DFT results

compound  symmetry  case  functional  remark  volume [Å^3/atom]  measured
In3Ga5As8  R3m  R3m order with 38% unlike pairs  r²SCAN  -  24.9  -
LuBiO₃  R3c, No. 161  -  GGA-PBEsol  -  14.9  -
C₁₆H₂₈N₂O₂Zn  C2, No. 5  -  BEEF-vdW  doubtful: the cell isn't fully relaxed  9.4  volume = 8.84 Å³/atom (110 K, diffraction)
MnPt₂Sb  Fm3̄m, No. 225  -  GGA-PBEsol  -  16.5  -
SrBr₂  P6₃/mmc, No. 194  -  AM05  -  28.7  SrBr2 (P4/n): volume = 32.22 Å³/atom (diffraction)
NbRh₂Fe  P4/mmm, No. 123  -  r²SCAN  -  14.7  -
AgAlS₂  Ama2, No. 40  -  PET-OMat-S (machine-learned potential)  -  21.8  AgAlS2 (P3m1): volume = 18.14 Å³/atom (diffraction)
ScHf₂Fe₉  R3̄m, No. 166  uniaxial strain ε = -3% along [0001]  GGA-PBEsol  -  12.7  -